Calculated properties

Crystal  Symmetry  System  Theory  Remark  Result  lab value
skutterudite Fe$_4$CeP$_{12}$  -  -  HSE06  -  length of lattice vector a 7.731 angstrom  a = 7.786 Å (filled skutterudite, cubic, single crystal, 150 K, synchrotron X-ray azimuthal scan of 002 reflection at 7161.2 eV)
AlTi4N3  P63/mmc  -  MS2  without LO-TO splitting  top zone-centre optical mode 614 cm⁻¹  highest zone-centre phonon 596 cm⁻¹ (highest Raman-active mode, E1g, Raman spectroscopy)
CeS  Fm$\bar{3}$m  -  MS2  -  polycrystalline shear modulus G 45.9 GPa; isotropic modulus of elasticity E 115 GPa; isotropic Poisson ratio ν 0.254; elastic tensor component C$_{11}$ 209 GPa; elastic tensor component C$_{12}$ 12.7 GPa; elastic tensor component C$_{13}$ 12.7 GPa  -
alpha-CuN$_3$  -  at the r2SCAN geometry  DD-r2SCANH with spin-orbit coupling  -  calculated band gap E$_g$ 2.68 eV  band gap 4.17 eV
rock-salt SmS  Fm-3m  4f electrons in the valence  r2SCAN0  -  polycrystalline shear modulus G 36.6 GPa; isotropic modulus of elasticity E 89.1 GPa; isotropic Poisson ratio ν 0.218; elastic tensor component C$_{11}$ 128 GPa; elastic tensor component C$_{12}$ 14.9 GPa; elastic tensor component C$_{13}$ 14.9 GPa  shear modulus 36.5 GPa (NaCl type, polycrystal), Young's modulus 83 GPa (piezoelectric ultrasonic composite oscillator), Poisson's ratio 0.208 (NaCl type, polycrystal), C11 122 GPa, C12 11.2 GPa
TaGa$_3$Ca$_3$Si$_2$O$_{14}$  P321  -  SCAN  -  polycrystalline shear modulus G 40.7 GPa; isotropic modulus of elasticity E 109 GPa; isotropic Poisson ratio ν 0.343; elastic tensor component C$_{11}$ 166 GPa; elastic tensor component C$_{12}$ 84.3 GPa; elastic tensor component C$_{13}$ 81.3 GPa  C11 156.4 GPa (296 K, at constant electric field), C12 75.2 GPa (impedance and pulse-echo), C13 85.5 GPa (impedance and pulse-echo)
LuNaS$_2$  R$\bar{3}$m  at the r2SCAN geometry  B3LYP  -  calculated band gap E$_g$ 3.71 eV  -
TaAlCa$_2$O$_6$  P2$_1$/c  -  HSEsol  -  calculated band gap E$_g$ 5.93 eV  -
AlSmO$_3$ perovskite  -  -  rev-vdW-DF2  -  length of lattice vector a 5.313 angstrom; unit-cell parameter b 7.495 angstrom; length of lattice vector c 5.298 angstrom  a = 5.29, b = 7.474, c = 5.291 Å (diffraction, on the paper's own axes)
LaTe3  Cmcm  -  r2SCAN0  -  Debye temperature θ$_D$ 185 K  Debye temperature 180 K (from the low-temperature heat capacity, on a single crystal)
LaCsP$_4$O$_{12}$  P2$_1$  at the r2SCAN geometry  HISS  -  calculated band gap E$_g$ 8.10 eV  -
Mn$_3$Sm$_2$Sb$_4$S$_{12}$  C2/m  at the r2SCAN geometry  LC-ωPBE  4f levels left out  calculated minimum direct energy gap 6.29 eV  optical gap 1.5 eV
tistarite (Ti$_2$O$_3$)  -  -  PBE+D3  -  elastic tensor component C$_{33}$ 317 GPa; elastic tensor component C$_{44}$ 95.1 GPa; elastic tensor component C$_{66}$ 86.9 GPa  -
In2BP3O12  P63/m  on the r2SCAN structure  evGW0  -  calculated band gap E$_g$ 7.86 eV  -
trigonal CsTa3O6(SeO3)2  P-3m1, no. 164  -  r2SCANh  -  calculated band gap E$_g$ 4.03 eV  -
FeSi-type OsSi  P213  on the r2SCAN structure  QSGW with the vertex  -  calculated band gap E$_g$ 0.71 eV  band gap 0.34 eV (cubic FeSi type, 300 K)
ScSI  Pmmn  -  RPBE  -  volume per atom 37.9 Å³ per atom  -
orthorhombic CrAg$_2$O$_4$  -  at the r2SCAN geometry  LC-ωPBE  -  calculated band gap E$_g$ 7.58 eV  band gap 1.75 eV (powder)
portlandite (CaO$_2$H$_2$)  -  -  PBE0  -  calculated band gap E$_g$ 6.64 eV  -
SbSBr  Pnma  using the r2SCAN-rVV10 relaxed structure  QSGW  -  calculated band gap E$_g$ 2.98 eV  optical gap 2.22 eV (optical absorption)
rock-salt SrS  Fm$\bar{3}$m  -  HSE06+D3  of the electrons alone, at long wavelengths  index of refraction (n) 2.07; linear birefringence 0.000  refractive index 2.11 (at 590 nm)
chalcopyrite MgSiP$_2$  -  at the r2SCAN geometry  mTASK  -  calculated band gap E$_g$ 2.51 eV  band gap 2.34 eV (chalcopyrite, UV-vis-NIR transmittance)
K3Mo10O30  C2/m  -  revPBE+D3  -  length of lattice vector a 18.584 angstrom; unit-cell parameter b 7.556 angstrom; length of lattice vector c 10.097 angstrom; angle β between lattice vectors a and c 118.88 degrees  -
Cd$_4$As$_2$I$_3$  Pa$\bar{3}$  -  LAK  -  volume per atom 33.8 Å³ per atom  volume 30.46 Å³/atom (diffraction)
double perovskite WCa$_3$O$_6$  -  -  B3LYP  -  calculated band gap E$_g$ 4.98 eV  band gap 3.6 eV (powder, diffuse reflectance)
Ba3ZnSb2O9  P63/mmc  -  HSE06  of the electrons alone, at long wavelengths  index of refraction (n) 1.93; linear birefringence 0.0318  -
GdRh2Si2  I4/mmm  -  r2SCAN+D3  -  formation energy -1.20 eV atom⁻¹  -
B2 AuEr  -  -  PBE+D3  -  length of lattice vector a 3.523 angstrom  a = 3.535 Å (CsCl type, 298 K)
cubic perovskite TiCaO$_3$  -  -  optB88-vdW  -  calculated minimum direct energy gap 2.37 eV  TiCaO3 (orthorhombic perovskite, Pnma): smallest direct gap 3.5 eV (Gamma-Gamma, approximate)
cubic CdF$_2$  -  -  PBE0  -  elastic tensor component C$_{33}$ 183 GPa; elastic tensor component C$_{44}$ 20.2 GPa; elastic tensor component C$_{66}$ 20.2 GPa  C44 22 GPa (fluorite, single crystal, 295 K)
Ta$_2$CoO$_6$  P4$_2$/mnm  -  B3LYP  -  Co spin moment 2.62 μB  -
Heusler MnCo$_2$Si  Fm$\bar{3}$m  -  RPBE  -  Co spin moment 1.06 μB; Mn spin moment 2.95 μB  ordered moment 0.75 μB (Heusler, for Co), ordered moment 3.6 μB (L21, for Mn)